Task: estimate the BEEF-vdW result for Nb3Se2Te4 (P3m1) (at 4 GPa).
Answer: density of states within about 0.2 eV of the Fermi level 1.050 states/eV per atom

Task: estimate the GW (G₀W₀@LDA) result for B1 strontium monoxide.
Answer: theoretical smallest direct gap 5.472 eV
When it is measured, the smallest direct gap is 5.79 eV (at X, at an unstated temperature, by optical measurements, on a single crystal).